PBE+D3(BJ) run on matlockite-type BiIO finished: G_VRH = 21.77 GPa, VRH-averaged elastic modulus E = 54.15 GPa, C11 = 102.5 GPa, C12 = 42.11 GPa, C13 = 16.93 GPa
EAM (force field) run on CoMg2 in P6_222 (remark: doubtful: it relaxed to a cell whose proportions differ from the given one's by over 8%) finished: G_VRH = 19.55 GPa, VRH-averaged elastic modulus E = 53.40 GPa, C11 = 96.07 GPa, C12 = 50.73 GPa, C13 = 52.16 GPa, C33 = 95.16 GPa
DFT-LDA run on α-GeTe finished: G_VRH = 37.09 GPa, VRH-averaged elastic modulus E = 88.68 GPa, C11 = 115.6 GPa, C12 = 19.48 GPa, C13 = 28.70 GPa; vs expt.: shear modulus 23.4 GPa (ultrasonic pulse-echo time of flight), Young's modulus 58.5 GPa (rhombohedral, ceramic, 300 K, derived from ultrasonic sound velocities)
Tersoff (force field) run on wurtzite Si0.5Ge0.5 finished: G_VRH = 56.95 GPa, VRH-averaged elastic modulus E = 140.1 GPa, energy difference ΔE with respect to the P-3m1 phase = -0.76 meV per atom
PET-OMAD-S (machine-learned potential) run on CHf2N2Zr in Imm2 finished: G_VRH = 157.6 GPa, VRH-averaged elastic modulus E = 388.5 GPa
SevenNet-0+D3(BJ) (machine-learned potential) run on monoclinic Ga2O3 finished: G_VRH = 64.29 GPa, VRH-averaged elastic modulus E = 169.9 GPa; vs expt.: shear modulus 88 GPa (β, 298 K, Voigt average of measured single-crystal stiffnesses), Young's modulus 261 GPa (β, single crystal, thin suspended crystal, nanomechanical resonator)
MEAM (force field) run on hexagonal close-packed Ni finished: G_VRH = 94.93 GPa, VRH-averaged elastic modulus E = 243.6 GPa, total energy with respect to the face-centered cubic phase = 20.68 meV per atom, polycrystalline Poisson's ratio ν (Hill average) = 0.283, polycrystalline longitudinal sound velocity = 5.933 km s⁻¹, shear sound speed (polycrystalline) = 3.264 km s⁻¹; vs expt.: Ni (Fm-3m): shear modulus 80 GPa, Young's modulus 210 GPa (298 K), Poisson's ratio 0.31 (293 K), longitudinal speed of sound 5.6 km/s (approximate), transverse speed of sound 3078 m/s, or 3.078 km/s (293 K, unmagnetized, hard)
MACE-MPA-0 (machine-learned potential) run on Cu3In2O6Sc in P-3m1 finished: G_VRH = 34.41 GPa, VRH-averaged elastic modulus E = 94.02 GPa, C11 = 164.7 GPa, C12 = 69.33 GPa, C13 = 83.84 GPa, C33 = 292.5 GPa
EAM (force field) run on TiMo in Pm-3m finished: G_VRH = 85.55 GPa, VRH-averaged elastic modulus E = 221.2 GPa, C11 = 265.4 GPa, C12 = 134.1 GPa, C44 = 102.1 GPa, polycrystalline Poisson's ratio ν (Hill average) = 0.293
DFT (PBEsol) run on Ba2ScTaO6 in P4/mmm, P4/mmm order with 67% unlike pairs finished: G_VRH = 100.4 GPa, VRH-averaged elastic modulus E = 248.9 GPa, highest zone-center phonon frequency of the computed cell = 823.0 cm^-1, energy relative to the Pmm2 ordering = -34.06 meV per atom, polycrystalline Poisson's ratio ν (Hill average) = 0.240, polycrystalline longitudinal sound velocity = 6.397 km s⁻¹
PET-OMat-S (machine-learned potential) run on BiIn5 in R-3m (remark: doubtful: it relaxed to a cell whose proportions differ from the given one's by over 8%) finished: G_VRH = 2.51 GPa, VRH-averaged elastic modulus E = 7.34 GPa, C11 = 32.80 GPa, C12 = 26.28 GPa, C13 = 32.06 GPa, C33 = 56.87 GPa
PET-OMat-S+D3(BJ) (machine-learned potential) run on AsBaCa2P in P4mm finished: G_VRH = 8.14 GPa, VRH-averaged elastic modulus E = 22.29 GPa, C11 = 56.97 GPa, C12 = 8.00 GPa, C13 = 20.53 GPa, C33 = 43.14 GPa
MACE-MPA-0 (machine-learned potential) run on N5Sc4Y in R-3m finished: G_VRH = 150.1 GPa, VRH-averaged elastic modulus E = 352.9 GPa, C11 = 380.1 GPa, C12 = 82.67 GPa, C13 = 75.34 GPa, C33 = 405.0 GPa
PET-OMat-S (machine-learned potential) run on AlGaInSb3 in Cc finished: G_VRH = 23.75 GPa, VRH-averaged elastic modulus E = 60.24 GPa, highest zone-center phonon frequency of the computed cell = 292.3 cm^-1, total energy minus that of the Cm configuration in which 71% of pairs are unlike = -0.943 meV per atom, polycrystalline Poisson's ratio ν (Hill average) = 0.268, empirical Vickers hardness estimate = 3.586 GPa
SevenNet-l3i5 (machine-learned potential) run on face-centered cubic Ti finished: G_VRH = 8.15 GPa, VRH-averaged elastic modulus E = 23.86 GPa, C11 = 114.4 GPa, C12 = 108.9 GPa, C44 = 16.14 GPa; vs expt.: Ti (P63/mmc): shear modulus 45 GPa (298 K, annealed); Ti (hcp, P63/mmc): Young's modulus 117 GPa
PET-OMat-S (machine-learned potential) run on MgCd2ZnS4 in P3m1 finished: G_VRH = 19.78 GPa, VRH-averaged elastic modulus E = 53.07 GPa, C11 = 81.56 GPa, C12 = 43.67 GPa, C13 = 38.68 GPa, C33 = 97.30 GPa
MACE-MPA-0 (machine-learned potential) run on BiO3Ti in R3m finished: G_VRH = 47.22 GPa, VRH-averaged elastic modulus E = 123.5 GPa, C11 = 179.7 GPa, C12 = 78.82 GPa, C13 = 74.23 GPa, C33 = 156.1 GPa
SevenNet-l3i5 (machine-learned potential) run on ordered InP0.5Sb0.5 in P3m1 finished: G_VRH = 18.52 GPa, VRH-averaged elastic modulus E = 48.59 GPa, C11 = 67.17 GPa, C12 = 31.01 GPa, C13 = 27.75 GPa, C33 = 80.75 GPa
DFT-LDA run on Be2MgP2 in P-3m1 finished: G_VRH = 62.55 GPa, VRH-averaged elastic modulus E = 154.5 GPa, C11 = 210.1 GPa, C12 = 49.47 GPa, C13 = 41.23 GPa
PET-OMAD-S (machine-learned potential) run on C3V2W in P-62c finished: G_VRH = 200.6 GPa, VRH-averaged elastic modulus E = 494.5 GPa, C11 = 543.0 GPa, C12 = 146.6 GPa, C13 = 176.1 GPa, C33 = 724.3 GPa
DFT (PBE) run on BaSrHf2O6 in P4/mmm finished: G_VRH = 99.84 GPa, VRH-averaged elastic modulus E = 248.3 GPa, polycrystalline Poisson's ratio ν (Hill average) = 0.243, polycrystalline longitudinal sound velocity = 6.148 km s⁻¹, shear sound speed (polycrystalline) = 3.581 km s⁻¹
PET-OMat-S (machine-learned potential) run on Ni3PdSi4 in Pm finished: G_VRH = 61.43 GPa, VRH-averaged elastic modulus E = 163.1 GPa
SevenNet-l3i5 (machine-learned potential) run on cubic perovskite BaNbO3 finished: G_VRH = 77.35 GPa, VRH-averaged elastic modulus E = 201.0 GPa, C11 = 306.1 GPa, C12 = 97.25 GPa, C44 = 63.17 GPa, polycrystalline Poisson's ratio ν (Hill average) = 0.299
SevenNet-0 (machine-learned potential) run on CoFe2Ni in Pmm2 finished: G_VRH = 48.62 GPa, VRH-averaged elastic modulus E = 131.9 GPa, polycrystalline Poisson's ratio ν (Hill average) = 0.356, polycrystalline longitudinal sound velocity = 5.097 km s⁻¹, shear sound speed (polycrystalline) = 2.408 km s⁻¹, ΘD (elastic) = 358.9 K